Computed values

* rock salt PbSe (space group Fm-3m): GW (G0W0@PBE) theoretical bandgap 0.60 eV; vs observed: band gap 0.27 eV (approximate)
* wadsleyite (Mg2SiO4) (space group Imma), -0.5% uniaxial strain along [001]: PBEsol cell length a 5.719 Å, lattice constant b 11.47 Å, c lattice constant 8.220 Å, density ρ 3.465 g/cm^3, average nearest-neighbor distance 1.787 Å, minimum first-shell coordination distance d_min of Mg 2.019 Å; vs observed: Mg2SiO4 (Imma): a = 5.692, b = 11.46, c = 8.253 Å (diffraction, on the paper's own axes); unstrained Mg2SiO4 (β, Imma): density 3.47 g/cm³ (298 K)
* trigonal S (space group P3_121): r2SCAN+D3(BJ) frequency of the lowest Γ-point optical mode (negative values denote imaginary frequencies) 117.0 1/cm
* rhombohedral ordered GaSb0.2As0.8 (space group R3m): PET-OMat-S (machine-learned potential) ΔEf -0.27 eV/atom
* NbSTe (space group R3m), on the lattice of ReSTe: rVV10 average DOS within approximately ±0.2 eV of the Fermi level 1.621 states/eV per atom, Fermi velocity averaged over the Fermi surface 1.391 10⁵ m/s
* orthorhombic CdMgBr2I2 (space group Pmm2): HSE06@PBE theoretical bandgap 3.19 eV
* 4H-SiC, -1% biaxial strain in the (11-20) plane: EDIP (force field) strain energy per atom 3.192 meV atom⁻¹, half-trace of the in-plane stress tensor (compression negative) -4.962 GPa
* tetragonal MgTi11Si8 (space group P4/m), -0.8% biaxial strain in the (001) plane: PBE cell length a 6.655 Å, c lattice constant 6.918 Å, density ρ 4.203 g/cm^3, average nearest-neighbor distance 2.499 Å, minimum first-shell coordination distance d_min of Si 2.359 Å, d_max from Si to its first coordination shell 2.689 Å
* tetragonal RuNiZnSn (space group P4mm), on the lattice of FeNiZnSn: rSCAN theoretical bandgap 0.00 eV
* trigonal Ga2NP (space group P3m1): PBE cell length a 3.552 Å, c lattice constant 5.898 Å, density ρ 4.752 g/cm^3, average nearest-neighbor distance 2.089 Å, minimum first-shell coordination distance d_min of Ga 1.978 Å, d_max from Ga to its first coordination shell 2.379 Å
* hexagonal RbSr2AsBr2 (space group P-6m2): PBEsol (remark: without LO-TO splitting) ω_max(Γ) 180 1/cm
* MnFePd6 (space group P4/mmm), -1.5% biaxial strain in the (001) plane: PBEsol perpendicular strain ε⊥ along the (001) normal 1.902 %
* hexagonal KZnP (space group P6_3/mmc), +1% biaxial strain in the (0001) plane: PBE (remark: without LO-TO splitting) ω_max(Γ) 294 1/cm
* Mg3O2Te (space group P-3m1): PBE (remark: doubtful: differences from other cells or methods may come from unequal k-meshes, smearings or other settings) incompressibility 84 GPa
* Zr2HfO6 (space group I4/mmm): PET-OMat-S (machine-learned potential) atomic volume 11.1 Å³ per atom
* orthorhombic Mn3Co3Sn2 (space group Amm2), -1% biaxial strain in the (001) plane: LDA theoretical bandgap 0.00 eV
* monoclinic Pt2PdNiGe4 (space group Pm), -4.5% uniaxial strain along [001], other dimensions held: PET-OMat-S (machine-learned potential) strain energy per atom 18.95 meV atom⁻¹, uniaxial stress (+ tensile, − compressive) -8.796 GPa
* In2GaTe2Se (space group Immm), -3% uniaxial strain along [010]: PBEsol+D3(BJ) average DOS within approximately ±0.2 eV of the Fermi level 0.425 states/eV per atom
* rhombohedral HfNbCN (space group R3m), -1.5% uniaxial strain along [0001]: PBE atomic volume 11.5 Å³ per atom
* Ni: optB86b-vdW average DOS within approximately ±0.2 eV of the Fermi level 1.676 states/eV per atom, Fermi velocity averaged over the Fermi surface 2.777 10⁵ m/s, spin polarization near the Fermi level -79.54 %, VRH shear modulus G 97.66 GPa, Young's modulus (Voigt–Reuss–Hill average) 253.9 GPa, stiffness matrix element C11 291.8 GPa; vs observed: shear modulus 75 GPa (fcc), Young's modulus 207 GPa (fcc, average), C11 248.1 GPa (single crystal, 300 K)
* rhombohedral MgSiN2 (space group R3m): HSE06@PBE theoretical Eg (direct) 2.964 eV; vs observed: MgSiN2 (Pna21): smallest direct gap 6.35 eV (film, optical transmittance)
* trigonal Co6Pd (space group P-3m1), -1.5% biaxial strain in the (0001) plane: PBEsol cell length a 2.481 Å, c lattice constant 28.46 Å, density ρ 10.07 g/cm^3, average nearest-neighbor distance 2.425 Å, minimum first-shell coordination distance d_min of Pd 2.481 Å, d_max from Pd to its first coordination shell 2.645 Å
* nevskite (BiSe), -0.8% biaxial strain in the (0001) plane: PBE+D3(BJ) perpendicular strain ε⊥ along the (0001) normal 0.905 %
* tetragonal ordered Ge0.2Si0.8C (space group I-4m2): PBE harmonic average of the effective mass of holes over crystal directions 0.471 m_0